Simulation summary

Task: estimate the PBEsol result for nickel monosilicide (Pmmn, no. 59).
Answer: lowest optical phonon at the zone centre (negative if imaginary) 171.3 cm⁻¹

Q: What does SevenNet-l3i5 (machine-learned potential) give for chalcopyrite copper indium diselenide (P = 0.5 GPa)?
A: The volume is 25.2 Å³ per atom.
When CuInSe2 (I-42d) at ambient pressure is measured, the volume is 24.26 Å³/atom (diffraction).

Task: estimate the PBEsol result for Ru3AuAlB7 (Pm) (+2% biaxial strain in the (001) plane, other dimensions held) (remark: doubtful).
Answer: energy relative to the unstrained cell 13.69 meV/atom

Task: estimate the rSCAN result for GeTi3C3Sn (Pmmm, no. 47).
Answer: energy of formation 0.06 eV per atom

Task: estimate the PBE result for SrMgSe2 (R-3m, no. 166).
Answer: energy of formation -1.60 eV per atom

Q: What does PBEsol give for Pt7PdGeSi7 (Pm, no. 6) (uniaxial [001] strain of +1.5%, laterally clamped)?
A: The density of states within about 0.4 eV of the Fermi level is 0.277 states/eV per atom, the energy relative to the unstrained cell is 2.734 meV/atom and the uniaxial stress, positive in tension is 3.972 GPa.

Task: estimate the MACE-MPA-0 (machine-learned potential) result for tantalum tetraiodide (P4/mcc, no. 124).
Answer: elastic constant C11 8.76 GPa, elastic constant C12 -1.38 GPa, elastic constant C13 1.54 GPa, elastic constant C33 84.96 GPa and elastic constant C44 -0.16 GPa

Q: What does HSEsol give for titanium dioxide (P42/nmc, no. 137) (at the lattice parameters of ZrO2)?
A: The calculated band gap is 3.07 eV.
In the lab, unstrained TiO2 (tetragonal) shows a band gap of 3.05 eV.

Task: estimate the PBE result for Mg2HfZrO6 (Fm-3m).
Answer: calculated band gap 0.82 eV

Task: estimate the PBE result for ScInSn (F-43m).
Answer: energy of formation 0.03 eV per atom

Task: estimate the vdW-DF-cx result for C15 ScAl2 (Fd-3m, no. 227).
Answer: density of states within about 0.2 eV of the Fermi level 0.604 states/eV per atom

Task: estimate the r2SCAN result for CuGaW2O8 (C2/c) (+1% biaxial strain in the (100) plane).
Answer: lattice constant a 9.136 Å, lattice constant b 11.48 Å, lattice constant c 4.985 Å, density 7.988 g/cm³, mean distance to the nearest neighbour 1.887 Å and shortest distance from W to its first shell of neighbours 1.811 Å

Task: estimate the PBE result for Ba2ZrTiO6 (P4mm, no. 99) (remark: doubtful).
Answer: hole mass (harmonic mean over directions) 1.219 m_e

Task: estimate the PBE result for ScGa3B4O12 (R32, no. 155).
Answer: volume 9.7 Å³ per atom

Q: What does PBEsol give for lanthanum ferrite (Pm-3m, no. 221)?
A: The volume is 11.0 Å³ per atom.
When LaFeO3 (Pnma) is measured, the volume is 12.10 Å³/atom (50 K, diffraction).

Task: estimate the MACE-MPA-0+D3(BJ) (machine-learned potential) result for Sb2SSeTe (R3m, no. 160) (biaxially strained by +0.75% in the (0001) plane).
Answer: volume 26.8 Å³ per atom

Task: estimate the PBEsol result for TiMoAl2 (Amm2).
Answer: density 5.380 g/cm³, mean distance to the nearest neighbour 2.718 Å, lattice constant a 2.736 Å, lattice constant b 5.460 Å, lattice constant c 24.52 Å and mean distance from the Mo site to its 12 nearest neighbours 2.776 Å

Q: What does PBEsol give for CsKNiF6 (F-43m, no. 216) (remark: without LO-TO splitting)?
A: The top optical phonon is 632 cm⁻¹.

Task: estimate the PET-OMat-S (machine-learned potential) result for Li2HfWO6 (R3, no. 146).
Answer: elastic constant C44 110.2 GPa, Poisson's ratio (Hill average) 0.212, longitudinal speed of sound in a polycrystal 5.946 km/s, transverse speed of sound in a polycrystal 3.593 km/s and elastic Debye temperature 532.0 K

Task: estimate the PET-OMat-S (machine-learned potential) result for Pd4C (Pm-3m) (remark: without LO-TO splitting).
Answer: top optical phonon 265 cm⁻¹

Task: estimate the PBEsol result for WTeO6 (P21, no. 4).
Answer: volume 13.1 Å³ per atom

Q: What does PBE give for MgHg3S3Se (Pm, no. 6) (biaxially strained by -1% in the (001) plane)?
A: The volume is 26.6 Å³ per atom.

Task: estimate the AM05 result for FeCoPd (P3m1, no. 156) (-2% strain applied along the [0001] axis).
Answer: density of states within about 0.2 eV of the Fermi level 1.163 states/eV per atom, mean Fermi velocity 2.447 10⁵ m/s, spin polarisation near the Fermi level -70.91 % and largest spin moment on one atom 2.706 μB

Task: estimate the HSE06@PBE result for an atomically thin sheet of germanium selenide (uniaxial Δa/a0 = +2.25% at fixed transverse dimensions, with a the shortest lattice vector).
Answer: electron affinity 3.32 eV

Task: estimate the PBE+D3(BJ) result for fcc cesium.
Answer: volume 110.7 Å³ per atom
Experiment gives Cs (Im-3m) a volume of 111.66 Å³/atom (78 K, diffraction).

Q: What does PBE give for InAu2Sb3 (P3m1, no. 156)?
A: The density is 7.595 g/cm³, the mean distance to the nearest neighbour is 2.719 Å, the lattice constant a is 4.544 Å, the lattice constant c is 10.69 Å and the mean distance from the Au site to its 4 nearest neighbours is 2.704 Å.

Task: estimate the WC result for BaCaTi2O6 (Amm2, no. 38).
Answer: energy of formation -3.33 eV per atom

Q: What does PBE give for In2GaP2As (Imm2, no. 44) (remark: doubtful: it includes the strain energy of another functional's geometry)?
A: The energy of formation is -0.28 eV per atom.

Task: estimate the r2SCAN result for magnesium metagermanate ilmenite.
Answer: shear modulus (Hill average) 107.9 GPa, Young's modulus (Hill average) 271.8 GPa, elastic constant C11 382.7 GPa, elastic constant C12 144.8 GPa and elastic constant C13 86.41 GPa

Q: What does r2SCAN give for TaP4 (P4/mmm, no. 123) (remark: doubtful: it includes the strain energy of another functional's geometry)?
A: The energy of formation is -0.22 eV per atom.

Task: estimate the RPBE result for KHgCl3 (Pm-3m, no. 221).
Answer: density of states within about 0.2 eV of the Fermi level 0.026 states/eV per atom

Q: What does PBEsol give for HfZrO4 (P21/c) (+3% biaxial strain in the (001) plane, other dimensions held)?
A: The mean in-plane stress, positive in tension is 12.22 GPa.